Computed values

- InAgTe2 in P-421m: r2SCAN+D3(BJ) density of states N(E) averaged over approximately EF ± 0.2 eV 0.198 states/eV per atom
- Ga2SbP in P-4m2: PBE+D3 mixing enthalpy with respect to F-43m GaSb and F-43m GaP 75.37 meV/atom
- TaNb2N3 in Cm, sulfur atom occupying a nitrogen lattice site (next to 3 Nb and 3 Ta), site fraction 1/18: vdW-DF-C09 (remark: doubtful: it includes the strain energy of another functional's geometry) energy of substitution 2.6 eV
- TiW2 (100) surface in C2/m, d_slab = 3.9 Å: PBE surface energy 2.8 J/m^2
- wurtzite GaN in P63mc: GLLB-SC computed energy gap 3.2 eV; vs experimental value: band gap 3.4 eV (wurtzite, at Γ)
- YIn2AlN4 in Cm: r²SCAN computed energy gap 1.9 eV
- MoTiC2 (11-20) surface in P-6m2, d_slab = 5.4 Å: PBEsol (remark: doubtful: the cells may differ in a second way, such as a distortion that only some of them made, so their differences needn't come from the stated change) work function φ 4.4 eV
- GeSiO4 in I-4, antimony atom occupying a germanium lattice site, site fraction 1/5: BLYP+D3(BJ) total spin magnetic moment of the cell 1 μ_B, highest spin magnetic moment among all atomic sites 0.342 μ_B
- Li2AlGaO4 in C222_1: r²SCAN CBM effective mass 0.45 m0
- C40 VSi2 in P6222, (0001) surface, 8.4 Å film: r²SCAN (remark: doubtful) work function φ 4.1 eV; vs experimental value: VSi2 (P6222): work function 3.2 eV (298 K)
- BiSbSeTe2 in C2/m, sheet, thickness 1 layer: HSE06@PBE electron affinity 4.1 eV
- ScAgO2 in P6_3/mmc: PBEsol computed maximum gap around the Fermi energy 2.104 eV, computed gap between the highest occupied and lowest unoccupied levels 2.104 eV; vs experimental value: ScAgO2 (R-3m): optical gap 3.8 eV (powder, diffuse reflectance)
- Nb3Se5S in Cm: rev-vdW-DF2 mixing enthalpy with respect to R3m NbSe2 and R3m NbS2 -1.221 meV/atom
- WAs in P63mc, (10-10) surface, 10.5 Å film: revPBE work function φ 4.3 eV
- ZnPS3 in C2/m, sheet, thickness 1 layer: PBE+D3(BJ) valence band maximum below the vacuum level 6.0 eV
- BiSb (11-20) surface in R3m, d_slab = 13.3 Å: r²SCAN (remark: doubtful: it includes the strain energy of another functional's geometry) surface energy 0.3 J/m^2
- GaAlN2 in P3m1, neutral gallium on the aluminum site, biaxial ε∥ = -2% on (0001), 36 atoms/cell: PBE+D3 computed maximum gap around the Fermi energy 2.864 eV, computed gap between the highest occupied and lowest unoccupied levels 2.864 eV
- InGaSSe in R3m, sheet, 2-layer-thick film: PBE+D3(BJ) (remark: doubtful) electron affinity 5.0 eV
- SnSi3CGe3 in Pmm2, neutral tin on the silicon site (next to 2 C), supercell size: 32 atoms: r²SCAN maximum host-atom displacement Δr_max 0.299 Å
- YScN2 in P4/mmm, neutral yttrium monovacancy, supercell size: 32 atoms: r²SCAN average displacement of first-nearest-neighbor atoms away from the defect site 0.100 Å, maximum host-atom displacement Δr_max 0.113 Å
- HfMoWTiO8 in Pm: PBEsol E_form -2.6 eV/atom
- Zr3Ru3VSi2 in P-62m: PBE lattice constant a 6.621 Å, unit-cell parameter c 3.867 Å, D_calc 7.735 g cm⁻³, average nearest-neighbor distance ⟨dNN⟩ 2.606 Å, smallest interatomic separation 2.526 Å
- Cs2SnI6 in Fm-3m, (111) surface, 13.9 Å film: PBEsol electron affinity 5.3 eV
- WMoN2 in P3m1, Nb substituting for W (site 2 of 2), 1 in 8: PBE+rVV10L (remark: doubtful: it includes the strain energy of another functional's geometry) energy of substitution -1.7 eV